Simulation summary

formula & space group & system & method & remark & result & experimental value \\
\hline
Ag2 S1 & Cmcm, no. 63 & - & r2SCAN+D4 & - & E_f -0.06 eV per atom & Ag2 S1 (P21/c): formation enthalpy -32 kJ/mol (298 K, thermochemical tables) \\
Er1 I1 S1 & Pmmn, no. 59 & - & rev-vdW-DF2 & 4f moments left out & net magnetic moment μ 0.00 μ_B/atom & - \\
Th2AuAl3 & P6/mmm & - & r²SCAN & - & E_f -0.59 eV per atom & - \\
Si1 U2 & I4/mcm, no. 140 & - & r²SCAN & - & D_calc 13.34 g/cm³; cohesive energy 5.34 eV per atom; density of states at the Fermi level 1.58 per eV per atom & - \\
KLiCdS2 & I-4m2 & - & HSEsol & - & E_f -1.15 eV per atom & - \\
KF·2H2O & Pmc21 & - & an optimally tuned hybrid (PBE-based) & - & calculated difference between the minimum direct gap and the fundamental gap with the optimally tuned hybrid functional 0.22 eV; tuned fraction of short-range exact exchange 45.4 %; Wannier spread Ω of the orbital used for tuning 0.88 Å² & - \\
CuMnCrO4 & Imma & - & r²SCAN & - & atomic volume 10.1 Å³/atom & - \\
Al2 As2 Ba1 O7 & R32, no. 155 & - & r²SCAN & - & D_calc 3.83 g/cm³; decomposition energy (negative if stable) -14 meV per atom; cohesive energy 5.45 eV per atom & - \\
Mn1 Si1 Sr1 & P4/nmm, no. 129 & - & r²SCAN & - & net magnetic moment μ 0.00 μ_B/atom & - \\
B1 Re2 W1 & Pnma, no. 62 & spin-restricted & r²SCAN & - & shear modulus G 156 GPa; E-modulus 411 GPa & - \\
Eu1 In2 & P6₃/mmc, no. 194 & - & PBE & - & E_f -0.51 eV per atom & - \\
Ca1 Li1 Si1 & Immm, no. 71 & - & r²SCAN & - & net magnetic moment μ 0.14 μ_B/atom & - \\